First-principles data

compound	symmetry	case	theory	result	experiment
PbMgSSe	R3m	-	PET-OMat-S (machine-learned potential)	formation energy per atom -0.89 eV atom⁻¹	-
InGa₄AlN₆ (indium gallium aluminum nitride)	Cm	carbon atom occupying a nitrogen lattice site (site 3 of 4), substitution level 1/18	GGA-PBE	a 5.646 Å; length of lattice vector b 9.793 Å; lattice parameter c 5.332 Å; avg. dopant–NN distance (4 neighbors) 2.012 Å; lattice volume change on a per-atom basis 0.689 %	-
boron nitride (BN)	P-6m2	-	HSE06@PBE	calculated lowest direct bandgap 5.832 eV	BN (hexagonal layered, P63/mmc): smallest direct gap = 6.36 eV (film, 300 K, photocurrent excitation spectroscopy)
Ga₅AlN₆ (gallium aluminum nitride)	P31m	(10-10) face, 4.8 Å thick layer	MACE-MPA-0 (machine-learned potential)	E_surf 1.65 J m⁻²	-
ordered Hg₀.₆Zn₀.₄Se₀.₂Te₀.₈ (11-20)	R3m	4.4 Å thick layer	DFT-LDA	ionization potential (IP) 5.39 eV	-
K₅Sr₂P₃ (potassium strontium phosphide)	I4/mmm	-	r2SCAN meta-GGA	calculated bandgap 0.88 eV	-
ordered Al₀.₇₅Ga₀.₂₅As	P-43m	-	mBJ	electron effective mass 0.19 m₀	-
monoclinic GaInO₃	-	neutral vacancy on the oxygen sublattice (site 1 of 3), 30-atom simulation cell	HSE06 hybrid DFT	calculated maximum bandgap in the neighbourhood of the Fermi energy 2.403 eV; calculated E_gap (HOMO-LUMO) 2.403 eV	undoped GaInO3 (β-Ga2O3 type, C2/m): band gap = 3.3 eV (approximate)
VTi₂CN₂ (010)	Immm	4.2 Å thick layer	GGA-PBEsol	work function Φ 3.08 eV	-
CuTaO3	R-3c	(11-20) surface, 5.2 Å film	RPBE	ionization potential (IP) 5.40 eV	-
HfTa₂Si₆ (hafnium tantalum silicide)	C222	(001) face, 19.9 Å thick layer	GGA-PBEsol	nearest-neighbor distance averaged over all atoms 2.588 Å; distance between the top and bottom atomic planes of the slab 17.88 Å; closest atom–atom distance 2.551 Å	-
vacancy-ordered double perovskite rubidium hexachloropalladate (111)	-	17.1 Å thick layer	r2SCAN meta-GGA	calculated lowest direct bandgap 1.560 eV	-